{"formula": "A15 Nb3Al", "xc": "r²SCAN+D3", "formation enthalpy [eV atom⁻¹]": -0.22, "expt.": "formation enthalpy = -77 kJ/mol (powder, 298 K, Knudsen effusion vapour pressure)"}
{"formula": "ZnB12O14(OH)10", "sg": "P2_1/c", "xc": "GGA-PBEsol", "formation enthalpy [eV atom⁻¹]": -2.02}
{"formula": "o-SiP", "xc": "PET-MAD (a learned potential that was trained on r²SCAN), at its own relaxed structure and not DFT's", "formation enthalpy [eV atom⁻¹]": -0.17, "expt.": "formation enthalpy = -62 kJ/mol, or -0.321 eV/atom (298 K, relative to white phosphorus)"}
{"formula": "hexagonal LaBr3", "xc": "vdW-DF3-opt2", "formation enthalpy [eV atom⁻¹]": -2.07, "expt.": "formation enthalpy = -904.3 kJ/mol, or -2.343 eV/atom (298.15 K, quoted from Cordfunke and Konings' critical assessment)"}